Computed values

compound & symmetry & case & method & remark & result & measured \\
\hline
zincblende InSb & F-43m, no. 216 & - & r2SCAN meta-GGA & - & single-crystal elastic constant C33 63.5 GPa; single-crystal elastic constant C44 29.5 GPa; single-crystal elastic constant C66 29.5 GPa & C44 = 30.2 GPa (ZnS type, single crystal, adiabatic) \\
Zr2Ag & I4/mmm, no. 139 & - & BLYP & - & cell parameter a 3.303 Å; lattice constant c 12.328 Å & a = 3.246, c = 12.004 Å (MoSi2 type) \\
delta-TaN & Fm-3m, no. 225 & - & HSEsol & - & volume 10 A^3/atom & TaN (P6/mmm): volume = 11.31 Å³/atom (diffraction) \\
spinel Co3O4 & - & - & r2SCAN0 & - & calculated lowest direct bandgap 4.78 eV & - \\
szomolnokite (FeSO4·H2O) & C2/c, no. 15 & - & PBE0 & - & volume 10 A^3/atom & volume = 10.12 Å³/atom (193 K, diffraction) \\
orthorhombic Cs2SO4 & - & - & rev-vdW-DF2 & - & volume 20 A^3/atom & volume = 20.00 Å³/atom (diffraction) \\
NaV2O4 & C2/c, no. 15 & - & PBE+U & - & ΔHf -2.4 eV/atom & - \\
MgAgAs-type ErPdSb & - & - & vdW-DF3-opt2 & - & single-crystal elastic constant C33 154 GPa; single-crystal elastic constant C44 50.6 GPa; single-crystal elastic constant C66 50.6 GPa & - \\
IrO2 & P42/mnm & - & PET-OMat (a learned potential that was trained on PBE), at its own relaxed structure and not DFT's & - & ΔHf -0.8 eV/atom & formation enthalpy = -242.7 kJ/mol (298.15 K) \\
BiTeI & P3m1, no. 156 & - & HSE06+D3 & - & volume 36 A^3/atom & - \\
Cu2ZnSnS4 & I-4 & - & BLYP & - & calculated Eg 0.0 eV & - \\
ScAlO3 perovskite & - & - & MS2 & - & rigidity modulus μ of the isotropic aggregate 130 GPa; Young's modulus of a randomly oriented polycrystal 327 GPa; polycrystalline Poisson's ratio ν 0.259; single-crystal elastic constant C11 452 GPa; single-crystal elastic constant C12 158 GPa; single-crystal elastic constant C13 140 GPa & shear modulus = 140 GPa (perovskite, isotropic aggregate) \\
Na2Ta4O11 & R-3c & - & r2SCANh & - & cell parameter a 6.197 Å; lattice constant c 36.599 Å & a = 6.209, c = 36.609 Å (natrotantite) \\
O3-LiCoO2 & - & - & r2SCAN meta-GGA & - & single-crystal elastic constant C33 242 GPa; single-crystal elastic constant C44 67.2 GPa; single-crystal elastic constant C66 146 GPa & - \\
orthorhombic Cd2SnO4 & - & r2SCAN-optimized structure & HISS & - & calculated lowest direct bandgap 3.05 eV & - \\
rocksalt RbBr & - & - & r2SCAN0 & - & bulk modulus B 14 GPa & bulk modulus = 13 GPa (rocksalt, 293 K) \\
B3 AlAs & - & - & optB86b-vdW & - & Γ-point TO mode frequency 351 cm-1 & zone-centre TO phonon = 361 cm⁻¹ \\
Fe4O5 & Cmcm, no. 63 & - & r2SCAN+D3 & - & volume 10 A^3/atom & volume = 9.94 Å³/atom (diffraction) \\
Ca2CuO3 & Immm & - & PBE0 & - & single-crystal elastic constant C33 267 GPa; single-crystal elastic constant C44 119 GPa; single-crystal elastic constant C66 39.1 GPa & - \\
hauerite (MnS2) & - & - & DFT-LDA & - & single-crystal elastic constant C33 403 GPa; single-crystal elastic constant C44 78.4 GPa; single-crystal elastic constant C66 78.4 GPa & - \\
RhSi & P2_1/c, no. 14 & - & GGA-PBE & - & ΔHf -0.8 eV/atom & RhSi (P213): formation enthalpy = -122.17 kJ/mol \\
rocksalt CrN & - & - & AM05 & the mean of the levels into which its lower symmetry splits it; the same as its TO mode, since it is a metal in this method & νLO(Γ) 200 cm-1 & - \\
CoBr2 & P-3m1, no. 164 & - & DFT-LDA & - & rigidity modulus μ of the isotropic aggregate 17.4 GPa; Young's modulus of a randomly oriented polycrystal 44.2 GPa; polycrystalline Poisson's ratio ν 0.269; single-crystal elastic constant C11 96.9 GPa; single-crystal elastic constant C12 32.5 GPa; single-crystal elastic constant C13 13.6 GPa & - \\
Ba4Ge3S9Cl2 & P6_3, no. 173 & - & r2SCAN+D3 & - & volume 28 A^3/atom & volume = 27.96 Å³/atom (293 K, diffraction) \\
K2AgVS4 & Fddd & - & vdW-DF3-opt2 & - & calculated lowest direct bandgap 1.36 eV & - \\
Fe2As & P4/nmm & - & DFT-LDA & - & ΔHf -0.1 eV/atom & - \\
orthorhombic GdFeO3 & - & - & HSEsol & in its own antiferromagnetic order & net magnetic moment μ 0.0 μB per atom & saturation moment per atom = 0.0098 μB (orthoferrite, in a saturating field, weak ferromagnetic moment of canted antiferromagnet) \\
Cr2(SO4)3 & R-3, no. 148 & - & GGA-PBE & - & ΔHf -1.5 eV/atom & formation enthalpy = -3025 kJ/mol (298 K) \\
Bi3O4Cl & C2/c, no. 15 & r2SCAN-optimized structure & DD-RSH-CAM with spin-orbit coupling & - & calculated lowest direct bandgap 4.10 eV & - \\
beta-GeS2 & P2_1/c, no. 14 & - & r2SCAN-L & - & volume 28 A^3/atom & volume = 25.78 Å³/atom (diffraction) \\
K3YF6 & P2_1/c, no. 14 & - & vdW-DF3-opt2 & - & ΔHf -3.5 eV/atom & - \\
Dy3Ga5O12 garnet & - & - & HSE06 hybrid DFT & - & static dielectric constant κ 13 & static permittivity = 12.15 (ceramic, at 14.6 GHz) \\